zinc-blende GaN (F-43m), +2.25% uniaxial strain along [001] by GGA-PBE → average volume per atom 11.9 Å³/atom; vs observed: unstrained GaN (P63mc): volume = 11.52 Å³/atom (diffraction)
Cd4AsPCl2 (P1) by GGA-PBEsol → average volume per atom 27.9 Å³/atom
SnGe6Si (R3m), +2% biaxial strain in the (11-20) plane by GFN1-xTB (tight binding) → average volume per atom 25.6 Å³/atom
Al₆P₃As₂Sb (Cm) by MACE-MPA-0+D3(BJ) (machine-learned potential) → average volume per atom 22.1 Å³/atom
Al₅GaP₆ (P31m) by GGA-PBEsol → average volume per atom 20.4 Å³/atom
LaAlO3 (I4/mcm) by GGA-PBEsol → average volume per atom 10.8 Å³/atom; vs observed: LaAlO3 (Pm-3m): volume = 11.08 Å³/atom (diffraction)
cubic perovskite KNiF3 (Pm-3m), +3% biaxial strain in the (001) plane by SevenNet-l3i5 (machine-learned potential) → average volume per atom 14.1 Å³/atom
beta-elemental tin by PW91 → average volume per atom 28.9 Å³/atom; vs observed: volume = 27.06 Å³/atom (298 K, diffraction)